Calculations on tetragonal Na$_{2}$Mn$_{2}$AsSb (space group P4mm, no. 99) with TPSS yield a net magnetization of 0.00 Bohr magnetons per atom.
Calculations on rhombohedral Co$_{4}$GeSi$_{3}$ (space group R3, no. 146) (under +3.38% shear between [11$\bar{2}$0] and [0001]) with GFN1-xTB (tight binding) yield a strain energy of 3.259 meV per atom and a stress in shear of 2.669 GPa.
With GGA-PBEsol, we obtain for trigonal SnSiC$_{2}$ (space group P3m1, no. 156) (-2.25% equibiaxial strain in (0001)) a length of lattice vector a of 3.240 angstrom, a c of 5.522 angstrom, a D$_{calc}$ of 5.650 g/cc, an average nearest-neighbor distance ⟨d$_{NN}$⟩ of 1.935 angstrom, a distance from tin to the closest atom in its first coordination shell of 2.074 angstrom and a longest Sn–X distance (X = first-shell neighbor) of 2.189 angstrom.
With r²SCAN, we obtain for tetragonal WMo$_{3}$ (space group P4/mmm, no. 123) a near-Fermi-level density of states (DOS, window half-width ≈ 0.2 eV) of 0.479 states/eV per atom.
Calculations on orthorhombic AgCuAu$_{2}$Sn$_{2}$ (space group Immm, no. 71) (+2% equibiaxial strain in (010)) with revTPSS yield a near-Fermi-level density of states (DOS, window half-width ≈ 0.2 eV) of 0.367 states/eV per atom.
With MACE-MPA-0+D3(BJ) (machine-learned potential), we obtain for tetragonal SrAl$_{2}$HfO$_{6}$ (space group I$\bar{4}$2m, no. 121) a formation enthalpy of -3.27 eV per atom.
Calculations on TiCu (space group P-6m2) with revTPSS yield a near-Fermi-level density of states (DOS, window half-width ≈ 0.2 eV) of 1.059 states/eV per atom and an average v$_{F}$ of 2.966 10⁵ m/s.
With GGA-PBEsol, we obtain for triclinic YSc$_{2}$InN$_{4}$ (space group P1, no. 1) a formation enthalpy of -1.43 eV per atom.
Calculations on cubic BSb with GGA-PBE yield a theoretical band gap of 0.75 eV.
Calculations on hexagonal Ba$_{2}$CuS$_{3}$ (space group P$\bar{6}$, no. 174) with GGA-PBE yield a V/N of 35.6 Å^3/atom.
Calculations on zinc-blende SiGe with LAK yield a V/N of 22.2 Å^3/atom.
With GGA-PBE, we obtain for rhombohedral Mg$_{2}$Cd$_{2}$TeSe$_{3}$ (space group R3m, no. 160) a formation enthalpy of -0.86 eV per atom.
Calculations on cubic PbTiO$_{3}$ with GGA-PBEsol yield an arithmetic mean of the Voigt and Reuss shear moduli of 98.75 GPa, an E$_{Hill}$ of 252.8 GPa, an elastic tensor component C$_{11}$ of 321.3 GPa, an elastic tensor component C$_{12}$ of 126.3 GPa and an elastic tensor component C$_{44}$ of 99.58 GPa. In experiments on it, the C11 is 234 GPa (cubic paraelectric, 783 K) and the C44 is 62 GPa (cubic paraelectric, 783 K). In experiments on PbTiO3 (P4mm), the Young's modulus is 81 GPa (298 K).
With GGA-PBEsol, we obtain for α-quartz SiO2 (space group P3221) a V/N of 12.9 Å^3/atom. As measured, it has a volume of 12.56 Å³/atom (diffraction).
With GGA-PBEsol, we obtain for cubic SnSiO$_{4}$ (space group F$\bar{4}$3m, no. 216) an arithmetic mean of the Voigt and Reuss shear moduli of 22.69 GPa, an E$_{Hill}$ of 63.67 GPa, an elastic tensor component C$_{11}$ of 124.3 GPa, an elastic tensor component C$_{12}$ of 101.9 GPa and an elastic tensor component C$_{44}$ of 36.28 GPa.
With PBE0, we obtain for matlockite (PbFCl) (space group P4/nmm) a theoretical direct gap E$_{g}$,dir of 5.362 eV. Experiment gives it a band gap of 5.2 eV (single crystal, reflection spectroscopy).
With GLLB-SC, we obtain for tetragonal CdCl$_{2}$ (space group P4$_{2}$/mnm, no. 136) a directional harmonic mean hole mass ⟨1/m$_{h}$*⟩⁻¹ of 1.008 m0.
Calculations on cubic AuIn (space group Pm$\bar{3}$m, no. 221) with SCAN yield a near-Fermi-level density of states (DOS, window half-width ≈ 0.2 eV) of 0.386 states/eV per atom and an average v$_{F}$ of 11.32 10⁵ m/s.
Calculations on cubic ZnS (under uniaxial strain of +2% in the [111] direction) with WC yield a V/N of 19.5 Å^3/atom. Measurements on unstrained ZnS (F-43m) find a volume of 19.78 Å³/atom (diffraction).
Calculations on MoSeTe (space group P63mc) with rVV10 yield a wavenumber of the lowest-lying optical phonon at the Brillouin zone centre (negative if imaginary) of 23.55 cm^-1.
Calculations on rhombohedral Ge$_{3}$Si (space group R3m, no. 160) with GGA-PBE (remark: doubtful: the gap is so narrow that the bands may be inverted) yield a directional harmonic mean hole mass ⟨1/m$_{h}$*⟩⁻¹ of 0.051 m0.
Calculations on ReO3-type WO$_{3}$ (+2% equibiaxial strain in (001)) with GGA-PBE yield a V/N of 14.6 Å^3/atom. In experiments on unstrained WO3 (P21/c), the volume is 13.22 Å³/atom (diffraction).
With GGA-PBE, we obtain for orthorhombic Dy$_{4}$FeZn$_{4}$Ge$_{6}$ (space group Cmc2$_{1}$, no. 36) a formation enthalpy of -0.51 eV per atom.
Calculations on orthorhombic PtRh$_{2}$Ni$_{3}$Al$_{6}$ (space group Pmm2, no. 25) (+4.5% equibiaxial strain in (100), other strain components zero) with PET-MAD-S 1.6 (machine-learned potential) yield a strain energy of 50.79 meV per atom and a mean in-plane stress (negative in compression) of 13.03 GPa.
With SCAN, we obtain for tetragonal Al$_{4}$AsSb$_{3}$ (space group I$\bar{4}$2m, no. 121) (+1.2% equibiaxial strain in (001)) a CBM effective mass of 0.22 m0.
With TPSS, we obtain for tetragonal Li$_{6}$O$_{2}$ClBr (space group P4/mmm, no. 123) (-2% equibiaxial strain in (001)) a directional harmonic mean hole mass ⟨1/m$_{h}$*⟩⁻¹ of 1.162 m0.
With PBE+D3(BJ), we obtain for trigonal Bi$_{3}$TeSe$_{2}$ (space group P$\bar{3}$m1, no. 164) (+3% equibiaxial strain in (0001)) a length of lattice vector a of 4.422 angstrom, a c of 22.07 angstrom, a D$_{calc}$ of 8.107 g/cc, an average nearest-neighbor distance ⟨d$_{NN}$⟩ of 2.995 angstrom, a distance from bismuth to the closest atom in its first coordination shell of 2.911 angstrom and a longest Bi–X distance (X = first-shell neighbor) of 3.400 angstrom. Experimentally, unstrained Bi3TeSe2 (telluronevskite, P-3m1) has a = 4.264, c = 23.25 Å.
With GGA-PBEsol, we obtain for orthorhombic TaNbO$_{5}$ (space group Pmm2, no. 25) (under +1.8% shear between [010] and [100]) a theoretical band gap of 1.93 eV.
With MACE-MPA-0 (machine-learned potential), we obtain for L11 AgSbTe$_{2}$ an E − E(P4/mmm) of -51.02 meV per atom.
With PBE+rVV10L, we obtain for orthorhombic VNbO$_{4}$ (space group Cmmm, no. 65) (+3% equibiaxial strain in (010)) a net magnetization of 0.32 Bohr magnetons per atom.
Calculations on CsKMnF6 (space group F-43m) with GGA-PBEsol yield a V/N of 17.6 Å^3/atom.
Calculations on hexagonal LaHg$_{2}$ (space group P6/mmm, no. 191) with DFT-LDA yield a V/N of 24.5 Å^3/atom. Measurements on it find a volume of 25.83 Å³/atom (diffraction).